Calculated properties

Compound & Symmetry & System & Theory & Result & experiment \\
\hline
tetragonal AuSrSi$_{3}$ & I4mm & Ge$_{\mathrm{Si}}$ defect (5-fold site), 1 in 15 & r²SCAN & unit-cell edge length a 4.428 Å; length of lattice vector c 9.985 Å; ⟨d$_{NN}$⟩ (dopant site, 5-fold coordination) 2.620 Å; ΔV/V (per-atom volumes) 0.873 % & - \\
AlB2-type NbB2 & P6/mmm & Mo substituting for Nb, 1 in 8 & r²SCAN & unit-cell edge length a 3.095 Å; length of lattice vector c 3.314 Å; ⟨d$_{NN}$⟩ (dopant site, 12-fold coordination) 2.431 Å; ΔV/V (per-atom volumes) -0.742 % & - \\
rhombohedral Rb$_{2}$O$_{6}$IBr & R3m & - & PBEsol & unit-cell edge length a 6.248 Å; length of lattice vector c 15.97 Å & - \\
pyrochlore Mn$_{2}$In$_{2}$O$_{7}$ & - & - & PBE & unit-cell edge length a 9.815 Å & a = 9.708 Å \\
orthorhombic SiGe & Pmma & under -1.2% of biaxial strain in the (100) plane ({110} on the underlying cubic axes) & PBEsol & unit-cell edge length a 3.950 Å; b 3.888 Å; length of lattice vector c 5.485 Å & - \\
tetragonal SnGaCo$_{2}$ & P4/mmm & - & PBE & unit-cell edge length a 3.034 Å; length of lattice vector c 6.039 Å; density 9.150 g/cm³; average nearest-neighbor distance 2.593 Å; separation of the closest pair of atoms 2.561 Å & - \\
orthorhombic VTi$_{2}$ZrC$_{4}$ & Pmmm & Nb$_{\mathrm{V}}$ defect, 1 in 4 & PBE & unit-cell edge length a 3.116 Å; b 4.426 Å; length of lattice vector c 6.248 Å; ⟨d$_{NN}$⟩ (dopant site, 6-fold coordination) 2.197 Å; ΔV/V (per-atom volumes) 1.484 % & - \\
ZrRuSi & P-62m & - & PBE & unit-cell edge length a 6.702 Å; length of lattice vector c 3.709 Å; density 7.609 g/cm³; average nearest-neighbor distance 2.587 Å; average distance from Si to its 9 nearest neighbors 2.651 Å & a = 6.684, c = 3.672 Å (Fe2P type, 298 K) \\
dhcp aluminium & P6$_{3}$/mmc & Pb$_{\mathrm{Al}}$ defect (site 2 of 2), 1 in 36 & PBE & unit-cell edge length a 2.880 Å; length of lattice vector c 9.511 Å; ⟨d$_{NN}$⟩ (dopant site, 12-fold coordination) 2.994 Å; ΔV/V (per-atom volumes) 3.035 % & - \\
orthorhombic CoKO$_{2}$ & Cmme & Pb$_{\mathrm{Co}}$ defect, 1 in 8 & LDA & unit-cell edge length a 5.282 Å; b 5.294 Å; length of lattice vector c 7.936 Å; avg. dopant–NN distance 2.065 Å; ΔV/V (per-atom volumes) 5.562 % & - \\
ordered AlIn0.5Ga0.5O3 & R3 & - & PBEsol & unit-cell edge length a 5.035 Å; length of lattice vector c 13.42 Å & - \\
AlAu & - & (001)-oriented film, about 12 Å thick & PBEsol & unit-cell edge length a 3.526 Å; b 6.182 Å; average nearest-neighbor distance 2.571 Å; separation of the outermost nuclei along the surface normal 10.90 Å & - \\